First-principles data

## In3AlPSb3 (R3m)
GGA-PBEsol results
lowest zone-center optical phonon frequency (negative if imaginary): 28.29 cm-1

## BP (boron phosphide) (P-6m2)
rVV10 results
volume: 17 Å^3/atom
experiment: BP (F-43m): volume = 11.77 Å³/atom (diffraction)

## CaS3 (calcium trisulfide) (Aea2), biaxially strained by -0.75% in the (001) plane
r²SCAN results
energy relative to the unstrained structure: 0.551 meV atom⁻¹
mean in-plane stress σ∥ (positive = tensile): -0.524 GPa

## rock salt calcium selenide (Fm-3m)
LDA results
volume: 24 Å^3/atom